Simulation summary

When Na2HfO3 in C2/m is calculated with DFT-r2SCAN, the density is 6.17 g/cm³ and the cohesive energy is 5.69 eV/atom.
When stibnite Sb2S3 in Pnma (no spin) is calculated with r²SCAN+rVV10, the density is 4.56 g/cm³ and the cohesive energy is 3.28 eV/atom. As measured, Sb2S3 (Pnma) has a cohesive energy of 3.12 eV per atom (heats of formation). As measured, Sb2S3 (black, Pnma) has a density of 4.64 g/cm³ (298 K).
When Tl2Cu2ThTe4 in C2/m, No. 12 is calculated with r²SCAN, of the electrons alone, at long wavelengths, the birefringence is 0.091 and the refractive index is 3.324.
When LuB2C2 in P4/mbm, No. 127 is calculated with a learned potential, quasi-harmonic to first order, on a structure that the potential relaxed and DFT didn't, the mean linear thermal expansion at 300 K by a learned potential is 6.0 10⁻⁶/K, the mean linear thermal expansion from 300 to 1000 K by a learned potential is 7.5 10⁻⁶/K, the mean Grüneisen parameter at 300 K by a learned potential is 1.25, the thermal pressure coefficient at 300 K by a learned potential is 3.05 MPa/K, the thermal expansion along a at 300 K by a learned potential is 1.7 10⁻⁶/K and the thermal expansion along b at 300 K by a learned potential is 1.7 10⁻⁶/K.
We ran DFT-r2SCAN on La2SnS5 in Pbam and found that its volume is 23 Å³ per atom.
We ran DFT-r2SCAN on ZrIrSn in P-62m, No. 189 and found that its volume is 19 Å³ per atom. As measured, ZrIrSn (P-62m) has a volume of 18.88 Å³/atom (diffraction).
When TiBeB in P63/mmc is calculated with anisotropic Eliashberg theory in PBEsol, the superconducting temperature by anisotropic Eliashberg theory is 0.0 K.
When Ti4NbTc in C2/m, No. 12 is calculated with DFT-r2SCAN, the density is 6.37 g/cm³, the cohesive energy is 5.40 eV/atom and the states at Fermi level is 1.44 per eV per atom.
We ran DFT-r2SCAN on LuHfPb in P4/nmm, No. 129 and found that its energy above competing phases is 8 meV/atom.
We ran HSE06+D3 on Hg2CdCl4 in C2/m, No. 12 and found that its volume is 26 Å³ per atom.
We ran r²SCAN+rVV10 on Hf2N2Se in Immm, No. 71 (remark: without LO-TO splitting) and found that its top optical phonon is 684 cm⁻¹.
When CdAs2 in I4122, No. 98 is calculated with r²SCAN+rVV10, the density is 5.83 g/cm³ and the cohesive energy is 2.62 eV/atom. In experiments on CdAs2 (I4122), the density is 5.88 g/cm³ (tetragonal).
We ran DFT-r2SCAN on TiFeGe in F-43m, No. 216 (remark: the magnetic order is undecided) and found that its largest atomic moment is 1.99 μB, its magnetisation is 0.00 T, its size of the spin polarisation at Fermi level is 0.0 % and its lead of parallel spins over the best other order is -4 meV per magnetic atom.
When TlAs in Fm-3m, No. 225 is calculated with DFT-r2SCAN, the energy of formation is 0.2 eV per atom.
We ran DFT-r2SCAN on SrPtGe in P213, No. 198 and found that its energy of formation is -1.0 eV per atom.
We ran PBEsol, with HSE06's band energies on Li2Ga2TeSe3 in C2, No. 5 and found that its momentum relaxation time of holes is 27 fs, its hole mobility from full matrix elements, along the best axis is 120 cm²/(V s), its holes' density-of-states mass on HSE06's bands is 0.63 mₑ, its size of the Seebeck coefficient with 10¹⁸ holes per cm³, by that model is 390 μV/K, its weighted hole mobility, the mobility times the density-of-states mass to the power 3/2 is 37 cm²/(V s) and its acoustic phonons' share of the holes' resistance, to the nearest 5% is 5 %.